{"compound": "Ba2Mn2TiSi2O9(PO4)", "space_group": "P-1", "method": "r2SCAN+U", "volume [Å³/atom]": 13}
{"compound": "La2CuSbSe5", "space_group": "Pnma", "method": "r2SCAN+rVV10", "remark": "without LO-TO splitting", "ω_max(Γ) [cm⁻¹]": 240}
{"compound": "monoclinic tungsten diarsenide", "space_group": "C2/m, no. 12", "method": "r2SCAN+rVV10", "calculated band gap [eV]": 0.0}
{"compound": "cubic CsBaP", "space_group": "F4̄3m, no. 216", "method": "r2SCAN", "volume [Å³/atom]": 42}
{"compound": "half-Heusler TaCoSb", "method": "r2SCAN", "E_form [eV/atom]": -0.1}
{"compound": "Be3GeS5", "space_group": "C2221", "system": "temperature: 300, grain: 20", "method": "HSE06", "lattice thermal conductivity along the c axis at 300 K (BTE, HSE06) [W m⁻¹ K⁻¹]": 25.10}
{"compound": "monoclinic Mg₅ZnSb₄", "space_group": "Pm, no. 6", "method": "r2SCAN", "magnetization M [μ_B/atom]": 0.0}
{"compound": "cubic DyCu₂In", "space_group": "Fm3̄m, no. 225", "method": "r2SCAN", "volume [Å³/atom]": 18, "observed": "volume 17.91 Å³/atom (diffraction)"}
{"compound": "rock-salt yttrium monotelluride", "method": "LDA", "magnetization M [μ_B/atom]": 0.0}
{"compound": "monoclinic NaCu₃TiSe₄", "space_group": "Cm, no. 8", "method": "Boltzmann equation in r2SCAN", "relative coherence contribution to the lattice thermal conductivity at 300 K (BTE, r2SCAN) [%]": 11.27, "r2SCAN Boltzmann-transport lattice thermal conductivity anisotropy (highest/lowest direction) at 300 K": 3.38, "lowest principal lattice thermal conductivity at 300 K from the phonon Boltzmann equation with r2SCAN force constants [W m⁻¹ K⁻¹]": 0.53, "mean fractional phonon linewidth at T = 300 K from r²SCAN Boltzmann transport calculations [%]": 3.51, "isotropic average of the lattice thermal conductivity tensor at 300 K (Boltzmann transport, r2SCAN meta-GGA) [W m⁻¹ K⁻¹]": 1.23}
{"compound": "HfZrO", "space_group": "P21/c", "system": "(12-2) surface", "method": "r2SCAN", "workfunction [eV]": 3.4}
{"compound": "rhombohedral CrRh₃O₆", "space_group": "R3, no. 146", "system": "temperature: 300", "method": "Boltzmann equation in the hybrid HSE06", "HSE06-BTE average phonon linewidth normalized by frequency at 300 K [%]": 0.40, "proportion of lattice thermal conductivity due to interband phonon tunnelling at 300 K (Boltzmann transport, HSE06) [%]": 0.00}
{"compound": "hexagonal Ba₄SrLa₃Zn₃TaO₁₅", "space_group": "P6₃mc, no. 186", "method": "r2SCAN", "calculated band gap [eV]": 4.1}
{"compound": "Ti3SiN2", "space_group": "P63/mmc", "method": "r2SCAN", "magnetization M [μ_B/atom]": 0.0}
{"compound": "D011 nickel trialuminide", "method": "r2SCAN", "magnetization M [μ_B/atom]": 0.0}
{"compound": "orthorhombic Hf₂IrAl₃", "space_group": "Ama2, no. 40", "system": "(100) slab", "method": "r2SCAN", "surface energy [J/m²]": 2.0}